With PBEsol, we obtain for BaCuGaP2 (No. 119) (remark: doubtful) a density of electronic states g(E) within roughly 0.4 eV on either side of the Fermi level of 0.134 states/eV per atom. Calculations on a 2D form of CdI2-type MgI2 (2 layers) with PBE+D3 yield an IP of 6.38 eV. With PBE, we obtain for the (100) Fe4Ni surface (No. 12) (5.8 Å film) a mean nearest-neighbor separation of 2.411 Å, a film thickness (nucleus to nucleus) of 4.556 Å and a shortest interatomic contact of 2.373 Å. With PBE+D3(BJ), we obtain for the (010) ordered In0.6Ga0.4As surface (No. 8) (6.4 Å film) an E_vac − E_CBM of 4.34 eV. Calculations on In2AlGaAs3Sb (No. 6) with LDA yield a cell volume per atom of 26.3 Å^3/atom. With vdW-DF-C09, we obtain for the (111) MnCo3 surface (No. 221) (5.9 Å film) (remark: doubtful) a computed bandgap energy of 0.00 eV. With rev-vdW-DF2, we obtain for PbSnO2 (No. 99) a lattice constant a of 3.921 Å, a lattice parameter c of 4.938 Å, a crystallographic density D_x of 7.830 g cm⁻³, a mean nearest-neighbor separation of 2.259 Å and an average layer-to-layer distance of 4.938 Å. With PBE, we obtain for Ni3Cu3Al2 (No. 166) a lattice constant a of 4.067 Å, a lattice parameter c of 20.04 Å, a crystallographic density D_x of 7.301 g cm⁻³, a mean nearest-neighbor separation of 2.450 Å and a shortest interatomic contact of 2.410 Å. Calculations on the (001) LaNbO4 surface (No. 88) (11.7 Å film) with TPSS yield an IP of 6.91 eV. With PBE, we obtain for Nb3SbO10 (Cm) a computed bandgap energy of 2.46 eV. With PBEsol, we obtain for HfZrSn2O8 (No. 2) an enthalpy of formation of -2.60 eV per atom. Calculations on neutral interstitial O in ordered Ge1.5Si1.5N4 (No. 146) (28-atom cell, from the pure elements) with PBE+D3(BJ) (remark: doubtful: it includes the strain energy of another functional's geometry) yield a formation energy E_f of 0.67 eV. With r2SCAN, we obtain for In3GaAs2Sb2 (No. 6) a density of electronic states g(E) within roughly 0.4 eV on either side of the Fermi level of 0.374 states/eV per atom. With SevenNet-l3i5 (machine-learned potential), we obtain for Cu3Ni3Se5S (P3m1) a cell volume per atom of 18.5 Å^3/atom. With PBEsol, we obtain for Pb substituting for Ga (site 3 of 4) in Ga6P5As (R3) (1 in 12) (remark: doubtful: it includes the strain energy of another functional's geometry) a substitution energy of 1.97 eV. Calculations on a neutral In-on-Ga antisite defect (site 2 of 2) in ordered In0.75Ga0.25N (No. 6) (32-atom cell, from the pure elements) with PBE yield a formation energy E_f of 0.98 eV. With PBE, we obtain for Br at the Se position in CuGaSeTe (No. 24) (1 in 8) a computed energy separation between the highest filled and lowest empty states of 0.000 eV. Calculations on a sheet of Hf3ZrSe8 with rev-vdW-DF2 yield an enthalpy of formation of -1.31 eV per atom. Calculations on neutral interstitial O in HfWO5 (No. 51) (28-atom cell) with r2SCAN (remark: doubtful) yield a net spin magnetization integrated over the cell of 0.167 Bohr magnetons and a largest on-site spin moment of 0.076 Bohr magnetons. With LAK, we obtain for Ti3GeO8 (No. 8) a computed largest E_g near the Fermi energy of 2.946 eV and a computed energy separation between the highest filled and lowest empty states of 2.946 eV. With r2SCAN, we obtain for a neutral Cd-on-Zn antisite defect in ordered Cd0.5Zn0.5Te (No. 156) (36-atom cell, from the pure elements) (remark: doubtful) a formation energy E_f of -0.08 eV. With PBE, we obtain for the (0001) A7 Sb surface (14.7 Å film) (remark: doubtful) a density of electronic states g(E) within roughly 0.2 eV on either side of the Fermi level of 0.113 states/eV per atom. Calculations on Ti2N2O (Cmc21) with PBE yield an enthalpy of formation of -1.85 eV per atom. Calculations on the (110) surface of thortveitite-type In2Ge2O7 (C2/m) (15.7 Å film) with LDA yield an IP of 7.71 eV. Calculations on the (11-20) NiAs-type NiTe surface (7.9 Å film) with PBEsol yield a density of electronic states g(E) within roughly 0.2 eV on either side of the Fermi level of 0.642 states/eV per atom. Calculations on a neutral vacant P site in CuPt-ordered GaP0.5As0.5 (28-atom cell) with PBE (remark: doubtful: the moment doesn't fit the electron count, so bands are partly filled on this k-mesh) yield a net spin magnetization integrated over the cell of 0.730 Bohr magnetons and a largest on-site spin moment of 0.128 Bohr magnetons. With PBE0+D3(BJ), we obtain for KY2CuS4 (No. 63) a computed bandgap energy of 2.58 eV. Calculations on a neutral vacant N site (next to 3 Ga and 1 In) in InGa2Al2N5 (No. 8) (30-atom cell) with mBJ (remark: doubtful) yield a net spin magnetization integrated over the cell of 0.938 Bohr magnetons. Calculations on Bi2V2O7Cl (No. 1) (close pair) with PET-OMat-S+D3(BJ) (machine-learned potential) yield a pair interaction energy E_int (negative values indicate attraction) of -0.146 eV. Calculations on W3S4Se2 (Cm) with PBE+D3(BJ) yield an average layer-to-layer distance of 6.167 Å. As measured, SrTiO3 (Pm-3m) has a volume of 11.91 Å³/atom (diffraction). With PBEsol, we obtain for cubic SrTiO3 (Pm-3m) a cell volume per atom of 11.8 Å^3/atom. With r2SCAN, we obtain for the (110) surface of MoReS2Te2 (Imm2) (15.1 Å film) a density of electronic states g(E) within roughly 0.2 eV on either side of the Fermi level of 0.281 states/eV per atom.